DFT results

At the r2SCAN level, Ba2Ag2Au15 (R-3m, #166) shows a permittivity at 633 nm (ε1) of -13 and a permittivity at 633 nm (ε2) of 11.
At the r2SCAN level, PtCuSb (Cmce, #64) shows an absorption of a small sphere in water (400 to 700 nm) of 17 μm²/μm³ and an absorption of a small sphere in water (700 to 1350 nm) of 3.8 μm²/μm³.
At the r²SCAN+U level, Li2FeScO4 (Imma, #74) shows a nearest neighbours (Fe–O) of 2.05 Å, a nearest neighbours (Sc–O) of 2.09 Å and a nearest neighbours (Li–O) of 2.15 Å.
According to r²SCAN shifted to the HSE06 gap, beta-MnS (F-43m) has an onset of direct absorption at 10 per μm of 3.98 eV, a direct absorption at 589 nm of 0.00 per μm and an efficiency of an ideal solar cell 0.5 μm thick by direct absorption of 0.7 %.
At the r2SCAN level, Ta2PtCu (Pmm2, #25) shows a formation energy of -0.32 eV per atom.
At the r2SCAN level, HfFeCo2B (P4/mmm, #123) shows a reflectance (450 nm) of 53 %, a reflectance (550 nm) of 51 %, a reflectance (633 nm) of 49 % and a reflectance (650 nm) of 50 %.
According to r²SCAN+rVV10, K2ZrS4 (Pbca, #61) has a bulk over shear modulus of 1.86, a longitudinal sound speed of 4.02 km/s, a transverse sound speed of 2.25 km/s, a mean sound speed of 2.50 km/s, a Debye temperature of 252 K and a minimum lattice thermal conductivity of 0.54 W/(m K).
According to r²SCAN+rVV10, C6H6KNaO7 (P-1) has a volume of 10.2 Å³ per atom. Experimentally, C6H6KNaO7 (P-1) has a volume of 10.74 Å³/atom (diffraction).
At the r2SCAN level, TaNbRhAu (P4mm, #99) shows a calculated band gap of 0.00 eV.
At the r²SCAN shifted to the HSE06 gap level, CdZn4Se5 (R3m, #160) shows a refractive index at long wavelengths of 2.48, an electronic permittivity of 6.14, a refractive index at 589 nm of 2.72, a birefringence at long wavelengths of 0.021, a birefringence at 589 nm of 0.055 and an onset of direct absorption at 1 per μm of 2.02 eV.
According to r²SCAN + SOC, Li4ZnBr6 (Cc) has a valence spin splitting of 0.00 meV, a valence spin splitting coefficient α of 0.07 eV Å and a conduction spin splitting of 0.00 meV.
At the r2SCAN level, V2Te3 (R-3c, #167) shows a nearest neighbours (V–Te) of 2.76 Å.
According to r2SCAN, Hf4NiCu (P4/mmm, #123) has an electrons per atom (filled shells, Hf 5d) of 3.1, a band centre from the Fermi level (filled shells, Hf 5d) of -1.85 eV, an electrons per atom (filled shells, Ni 3d) of 8.8, a band centre from the Fermi level (filled shells, Ni 3d) of -2.29 eV, an electrons per atom (filled shells, Cu 3d) of 9.6 and a band centre from the Fermi level (filled shells, Cu 3d) of -3.43 eV.
According to HSE06, Li3BaCrN3 (R-3, #148) has a sizes of the largest moments within atomic spheres (Cr) of 0.68 μB.
At the r²SCAN+rVV10 level, K6AlP3 (P2_1/m, #11) shows a field gradient Vzz (Al) of 5.33 ×10²¹ V/m², a field gradient's asymmetry (Al) of 0.17, a quadrupole coupling size (Al) of 18.9 MHz and a highest NQR line (Al) of 5.64 MHz.
According to r2SCAN, HfZr3Pd12 (P4/mmm, #123) has a volume of 15.9 Å³ per atom.